Computed values

At the r²SCAN+U level, monoclinic TlPbCo2GeO4(PO4) [P2_1, monoclinic] shows a bulk modulus K of 42 GPa. According to r²SCAN+rVV10, Sc5GeTe5 [C2/m] has a G of 40 GPa and an elastic modulus of 99 GPa. At the the Bethe-Salpeter equation for an X-ray absorption spectrum (on r²SCAN's bands) level, tetragonal K4(O2)Br2 [I4/mmm, tetragonal] shows a X-ray absorption cross section at the first maximum of the oxygen K edge from the Bethe–Salpeter equation of 5.39 Mb. According to r²SCAN+U, tetragonal HgHfV2O8 [I-4, tetragonal] has a density of 7.49 g cm⁻³ and an E_compound − E_competing phases of 43 meV per atom. At the HSE06 level, BaMgF4 [Cmc21] shows a calculated bandgap of 9.32 eV. In the lab, BaMgF4 (Cmc21) shows an optical gap of 9.5 eV (absorption onset from transmission and excitation spectra). According to r²SCAN, with independent particles, Sc6HfTa2C6N3 [P-31m] has an extinction coefficient k of the film at 248 nm of 1.62 and a n (film, λ = 248 nm) of 2.72. At the r2SCAN level, cubic RePtBe4 [F-43m, cubic] shows a TDDFT absorption depth at 30.4 nm of 22.8 nm, a TDDFT absorption depth at 58.4 nm of 9.3 nm, a reflectance at a wavelength of 30.4 nm from time-dependent density functional theory of 0.76 % and a reflectance at a wavelength of 58.4 nm from time-dependent density functional theory of 18.1 %. According to Boltzmann equation in PET-MAD, on a structure that the potential relaxed and DFT didn't, Y4Cu2O7 [C2/m] (temperature: 300) has a relative coherence contribution to the lattice thermal conductivity at 300 K (BTE, machine-learned potential) of 6.76 %, a Γ_4ph/Γ_total of heat-carrying modes (300 K, BTE, ML potential) of 8.5 %, a κ-weighted median phonon MFP (MLIP, BTE, 300 K) of 77.1 nm, an a-axis lattice thermal conductivity at 300 K (BTE, machine-learned potential) of 6.66 W/mK, a κph,b (300 K, MLIP + BTE) of 6.48 W/mK and a lattice contribution to the c-axis thermal conductivity at 300 K from Boltzmann transport theory with a machine learning potential (MLP) of 6.82 W/mK.